crystal  symmetry  method  result  expt.
HfNTiZn  Cmcm, #63  DFT-r2SCAN  ρ 9.30 g cm⁻³; signed distance to the hull of all other phases (positive above) -13 meV atom⁻¹; cohesion energy 5.51 eV atom⁻¹; density of states at the Fermi level 0.44 per eV per atom  -
Ba3Mo2O8  C2/c, #15  DFT-r2SCAN  highest magnetic moment on any atom 0.36 Bohr magnetons; saturation magnetic polarisation J_s 0.00 T; FM stabilisation energy against the most favourable competing order -15 meV per magnetic atom  -
Nb  -  DFT-r2SCAN  cell volume per atom 18.0 Å³ per atom  volume 18.56 Å³/atom (diffraction)
ordered Mn5Ge1.5Si1.5  Amm2, #38  DFT-r2SCAN  incompressibility 131 GPa  -
GeI2Th2  R-3m, #166  r2SCAN+D4  ρ 7.45 g cm⁻³; signed distance to the hull of all other phases (positive above) -116 meV atom⁻¹; density of states at the Fermi level 0.38 per eV per atom  -
AlAsO4  Pbcn, #60  DFT-r2SCAN  incompressibility 251 GPa  AlAsO4 (trigonal, P3121): bulk modulus 36 GPa
CdGa2Hg4Te8  I-4m2, #119  r2SCAN+rVV10  magnetic moment 0.00 Bohr magnetons per atom  -
F4La2S  P-3m1, #164  DFT-HSE06  cell volume per atom 22.0 Å³ per atom  -